compound & symmetry & system & theory & V/N [Å³ per atom] & lab value \\
\hline
Ga4B2N4AsP & Cm & - & r2SCAN meta-GGA & 11.9 & - \\
Rh2ZnIn & P4/mmm & -2% biaxial strain in the (110) plane & HISS & 14.3 & - \\
intermetallic Sc2AlGa & Fm-3m & - & MS2 & 18.8 & - \\
Ba2BiSbO6 & R-3 & - & MACE-MPA-0 (machine-learned potential) & 16.3 & volume = 15.66 Å³/atom (diffraction) \\
Ge2N2O & Cmc21 & - & BLYP & 14.8 & volume = 13.68 Å³/atom (diffraction) \\
intermetallic Hf2ZrRh & P4/mmm & +0.8% uniaxial strain along [110] & SG4 & 19.3 & - \\
CdZn4Se4Te & R3m & - & r2SCAN meta-GGA & 25.0 & - \\
intermetallic Ti4VPd3 & P4/mmm & - & r2SCAN-L & 15.5 & - \\
PtAu3 & C2/m & -1.2% biaxial strain in the (001) plane & EAM (force field) & 17.3 & - \\
TiTaAl2 & P2/m & - & HSE06 hybrid DFT & 16.9 & - \\
In2Ga2N3Sb & Pm & - & DFT-LDA & 16.6 & - \\
strontium ruthenium nitride Sr2RuN2 & I4/mmm & - & DFT (PBEsol) & 18.6 & - \\
intermetallic NbNi2Al3 & P4/mmm & - & r2SCAN+rVV10 & 13.3 & - \\
Cu2HgGeS2Te2 & C2 & -2% biaxial strain in the (010) plane & r2SCAN meta-GGA & 23.6 & - \\
rock-salt PbSe & Fm-3m & at 6 GPa & GFN1-xTB (tight binding) & 24.6 & PbSe (Fm-3m) at ambient pressure: volume = 28.45 Å³/atom (120 K, diffraction) \\
strontium palladium antimonide SrPdSb & Cmcm & - & DFT (PBEsol) & 26.6 & - \\
gold antimonide Au2Sb & Fm-3m & - & DFT (PBEsol) & 22.5 & - \\
intermetallic Ta2Zr2Ru & I4/mmm & - & BLYP & 20.0 & - \\
intermetallic Ag10InSn & C2/m & -1.5% biaxial strain in the (001) plane & DFT (PBEsol) & 17.4 & - \\
intermetallic YPd6Zn & P4/mmm & - & MACE-MPA-0 (machine-learned potential) & 16.7 & - \\
intermetallic Cu2In & Fd-3m & - & rMS-RPBEl & 14.7 & - \\
CuAsSe & P-3m1 & - & DFT (PBEsol) & 21.1 & CuAsSe (Pbcn): volume = 21.29 Å³/atom (diffraction) \\
SiGeO4 & Cc & +0.8% biaxial strain in the (001) plane & DFT (PBEsol) & 15.8 & - \\
CaLi2 & Fd-3m & - & HSE12s & 28.9 & volume = 28.94 Å³/atom (diffraction) \\